Simulation summary

At the GGA-PBEsol level, SnGe$_3$Te$_4$ (Pm$\bar{3}$m) shows an energy of formation of -0.11 eV per atom.
At the PET-OMAD-S (machine-learned potential) level, Ga$_7$As$_3$PSb$_3$ (P1) shows an energy of formation of -0.22 eV per atom.
At the SevenNet-l3i5 (machine-learned potential) level, Ba$_6$SiGeO$_{10}$ (I$\bar{4}$2m) shows an energy of formation of -2.67 eV per atom.
At the PBE+D3(BJ) level, NbMoSe4 (Cm) shows an energy of formation of -0.77 eV per atom.
At the SevenNet-0 (machine-learned potential) level, KRbLa$_2$Sn$_4$O$_{12}$ (I4/mmm) shows an energy of formation of -2.12 eV per atom.
At the LDA level, a sheet of HfZrTiSe6 (Cm) (1 layer) (remark: doubtful: it includes the strain energy of another functional's geometry) shows an energy of formation of -1.23 eV per atom.
At the r²SCAN level, NaPb (P4/mmm) (remark: doubtful: it includes the strain energy of another functional's geometry) shows an energy of formation of -0.23 eV per atom. Experimentally, NaPb (I41/acd) has a formation enthalpy of -45.9 kJ/mol (298 K).
At the r2SCAN+rVV10 level, MnP-type NiSi shows an energy of formation of -0.49 eV per atom. Experiment gives it a formation enthalpy of -85.3 kJ/mol (298 K).
At the SevenNet-l3i5+D3(BJ) (machine-learned potential) level, chalcopyrite AgAlS2 (I-42d) shows an energy of formation of -0.82 eV per atom.
At the WC level, MnCo (P$\bar{6}$m2) (remark: doubtful: it includes the strain energy of another functional's geometry) shows an energy of formation of -0.02 eV per atom.
At the PBE+D3(BJ) level, a 2D sheet of NdLaTe$_6$ (Amm2) (1L) shows an energy of formation of -0.99 eV per atom.
According to LDA, CoNiSi$_2$ (P2$_1$) (remark: doubtful: it includes the strain energy of another functional's geometry) has an energy of formation of -0.65 eV per atom.
At the r²SCAN level, CoPtSi$_2$ (Pmc2$_1$) shows an energy of formation of -0.59 eV per atom.
According to BLYP, δ-TiH$_2$ (remark: doubtful: it includes the strain energy of another functional's geometry) has an energy of formation of -0.42 eV per atom. Experimentally, TiH2 (Fm-3m) has a formation enthalpy of -130.3 kJ/mol (reaction calorimetry with H2 gas at 323 K).
At the GGA-PBEsol level, MgZn$_5$O$_6$ (R3) shows an energy of formation of -1.68 eV per atom.
According to PBE+D3(BJ), PtS$_2$ (P$\bar{3}$m1) has an energy of formation of -0.46 eV per atom. When it is measured, the formation enthalpy is -108.8 kJ/mol.
At the PBE+D3(BJ) level, B4 ZnO shows an energy of formation of -1.43 eV per atom. Measurements on it find a formation enthalpy of -348.28 kJ/mol (zincite, 298 K).
At the r2SCAN+D3(BJ) level, LaAlO3 (Imma) shows an energy of formation of -3.68 eV per atom. When La2Al2O6 (R-3c) is measured, the formation enthalpy is -3588 kJ/mol (298 K).
At the PBE+D3(BJ) level, a 2D sheet of HfSnS$_4$ (C2/m) (1L) shows an energy of formation of -0.99 eV per atom.
At the r2SCAN+rVV10 level, CoNi$_3$Ge$_2$Si$_2$ (Pm) shows an energy of formation of -0.35 eV per atom.
At the LDA level, a 2D sheet of PbSnSeS$_2$ shows an energy of formation of -0.37 eV per atom.
At the revPBE+D3(BJ) level, InGa2Al2As5 (I-4m2) (remark: doubtful: it includes the strain energy of another functional's geometry) shows an energy of formation of -0.29 eV per atom.
According to rev-vdW-DF2, SrCaBr3Cl (R3m) has an energy of formation of -2.41 eV per atom.
At the PET-MAD-S 1.6 (machine-learned potential) level, Mg$_4$ZnS$_5$ (C2/m) shows an energy of formation of -1.50 eV per atom.